DFT results

cubic Fr2InCmCl6 [Fm-3m] was studied in HSEsol, where its computed minimum direct band gap equals 3.66 eV, its density equals 4.62 g cm⁻³ and its formation energy with respect to competing phases equals 44 meV/atom.

Within r2SCANh, cubic B6H24LaSc [Fm-3] is found to have a V/N of 10.5 A^3/atom.

Within r2SCAN+rVV10, monoclinic N2Ta [C2/m] is found to have a computed energy gap of 1.37 eV.

orthorhombic GdO3Sc [Cmcm] was studied in r2SCAN, where its ΔE_f equals -3.75 eV per atom.

triclinic AlCu10Ga5In4S20 [P1] was studied in r2SCAN, where its net magnetization equals 0.00 μB/atom.

Pb3TiO4 [P21/m] (no spin) was studied in r2SCAN+U+rVV10, where its V/N equals 16.9 A^3/atom.

clinopyroxene MgGeO3 [C2/c] was studied in a learned potential, harmonic, on a structure that the potential relaxed and DFT didn't, where its MLIP-predicted lowest ω_opt(Γ) (< 0 if imaginary) equals 123 cm^-1, its ML-potential frequency of the top Gamma-point phonon excluding the LO shift equals 881 cm^-1, its minimum phonon frequency over cell-doubling q-points with a machine-learned interatomic potential (negative values denote imaginary frequencies) equals 86 cm^-1, its wavenumber of the largest imaginary mode from a machine-learned force field (written as negative, 0 if absent) equals 0 cm^-1, its highest phonon wavenumber calculated with a machine-learning force field equals 950 cm^-1 and its average phonon frequency from a machine-learning interatomic potential equals 431 cm^-1. Measurements on it find a highest zone-centre phonon of 859 cm⁻¹ (powder, micro-Raman spectroscopy).

Mg2Fe5Cu2CdAl6 [P4/mmm] was studied in r2SCAN+rVV10, where its shear modulus μ equals 59 GPa and its Young's modulus E equals 144 GPa.

Within r2SCAN, tetragonal CrMo2Si2 [P4/mbm] is found to have a V/N of 14.0 A^3/atom.

A (0 0 1)-oriented surface of orthorhombic Br4CoCs2 [Pnma] was studied in r2SCAN+rVV10, where its E_surf equals 0.16 J m⁻².

Within r2SCAN+U, monoclinic CuLiMg3Ni3O8 [C2/m] is found to have a bulk elastic modulus of 176 GPa.

orthorhombic CaCuO2 [Cmcm] was studied in r2SCAN+U, where its maximum magnetic moment on an individual atom equals 0.59 μ_B, its saturation magnetisation μ_0M_s equals 0.00 T and its magnetic energy difference ΔE = E_other − E_FM (lowest-energy other order) equals -153 meV per magnetic atom. In experiments on CaCuO2 (P4/mmm), the ordered moment is 0.51 μB (for Cu).

cubic AsHgNa [F-43m] was studied in r2SCAN+rVV10, where its ΔE_f equals -0.30 eV per atom.

tetragonal Fe2PdS4 [I4/m] was studied in r2SCAN+rVV10, where its density equals 3.94 g cm⁻³, its formation energy with respect to competing phases equals 129 meV/atom and its cohesive energy of the solid equals 4.20 eV per atom.

orthorhombic AsTeZr [Immm] (spin-restricted) was studied in r2SCAN+rVV10, where its density equals 6.85 g cm⁻³, its cohesive energy of the solid equals 4.89 eV per atom and its electronic DOS g(E_F) equals 0.113 per eV per atom.

monoclinic Cu2NaO2 [C2/m] was studied in r2SCAN+U, where its density equals 5.15 g cm⁻³ and its formation energy with respect to competing phases equals 7 meV/atom.